barium indium gallium oxide (Ba6InGaO10) (I-42m), (001)-plane biaxial strain: +3% by r²SCAN+D3(BJ) => volume per atom 18.1 Å3/atom
Mo-Ir-Rh compound Mo2IrRh (P4/mmm), (001)-plane biaxial strain: +2.4% by optB88-vdW => volume per atom 15.4 Å3/atom
FeB-type HfSi by r²SCAN-L => average DOS within approximately ±0.2 eV of the Fermi level 0.218 states/eV per atom
niobium osmium phosphide (NbOsP) (F-43m) by hybrid DFT (HSE06) => CBM effective mass 0.28 m₀
Mo4AuC2As (P-6m2) by SCAN => theoretical band gap 0.00 eV
strontium titanium oxide (SrTiO3) (R-3) by DFT (r2SCAN) => volume per atom 13.3 Å3/atom; vs experiment: SrTiO3 (Pm-3m): volume = 11.85 Å³/atom (diffraction)
Sn4SiGe5 (Imm2) by DFT (LDA) => theoretical band gap 0.00 eV
RbLiPdF6 (P312) by DD-RSH-CAM => theoretical band gap 9.27 eV